With SCAN+rVV10, we obtain for Heusler Co2MnSb (at a pressure of 1.5 GPa) an atomic volume of 13 Å^3/atom.
Calculations on molybdenum dinitride (MoN2) (No. 187) (+0.75% (0001) biaxial strain) with LDA yield an atomic volume of 9 Å^3/atom.
With r2SCAN, we obtain for Ti3In5 (No. 47) an atomic volume of 20 Å^3/atom.
With PET-OMAD-S+D3(BJ) (machine-learned potential), we obtain for strontium titanate (SrTiO3) (No. 148) (+3% (10-10) biaxial strain) an atomic volume of 13 Å^3/atom. When unstrained SrTiO3 (Pm-3m) is measured, the volume is 11.85 Å³/atom (diffraction).
With OFR2, we obtain for rocksalt aluminum arsenide an atomic volume of 18 Å^3/atom. Experimentally, AlAs (F-43m) has a volume of 22.67 Å³/atom (diffraction).
With rSCAN, we obtain for AuPbSb (No. 216) an atomic volume of 28 Å^3/atom.
With r2SCAN-L, we obtain for CdZn3Se4 (No. 215) an atomic volume of 24 Å^3/atom.
With PET-OMAD-S (machine-learned potential), we obtain for GeSi3 (No. 63) an atomic volume of 21 Å^3/atom.
Calculations on LaZrPb (No. 129) with HSE06 yield an atomic volume of 30 Å^3/atom.
With r2SCAN, we obtain for Hg2ZnSeTe2 (No. 44) (at a pressure of 6 GPa) an atomic volume of 28 Å^3/atom.
With PBEsol, we obtain for CuCNSe (No. 160) an atomic volume of 19 Å^3/atom.
Calculations on cubic MgTi2O4 with r2SCAN yield an atomic volume of 11 Å^3/atom.
Calculations on NbW (No. 67) with PET-OMAD-S (machine-learned potential) yield an atomic volume of 17 Å^3/atom.
Calculations on Ta3W2Ru (No. 156) with LDA yield an atomic volume of 16 Å^3/atom.
With PET-MAD-S 1.6 (machine-learned potential), we obtain for Fr2NbSeCl5 (No. 107) an atomic volume of 32 Å^3/atom.
Calculations on Sc4ZrRh (No. 123) with HISS yield an atomic volume of 22 Å^3/atom.
Calculations on Ni5Cu (P4/mmm) with optB88-vdW yield an atomic volume of 11 Å^3/atom.
With optB88-vdW, we obtain for K2MgC2O6 (No. 166) an atomic volume of 12 Å^3/atom.
With r2SCAN, we obtain for Cd4SSe2Te (No. 38) an atomic volume of 29 Å^3/atom.
With r2SCAN, we obtain for CdHgTe2 (No. 160) an atomic volume of 35 Å^3/atom.
Calculations on HfNi2Si2 (No. 139) with PET-OMat-S (machine-learned potential) yield an atomic volume of 14 Å^3/atom.
Calculations on Ga2Al2PSb3 (P3m1) with PET-MAD-S 1.6 (machine-learned potential) yield an atomic volume of 27 Å^3/atom.
With PET-OMat-S (machine-learned potential), we obtain for CuAgHgSnSe2Te2 (No. 5) an atomic volume of 30 Å^3/atom.
Calculations on TiNiAl4 (No. 38) with r2SCAN+rVV10 yield an atomic volume of 14 Å^3/atom.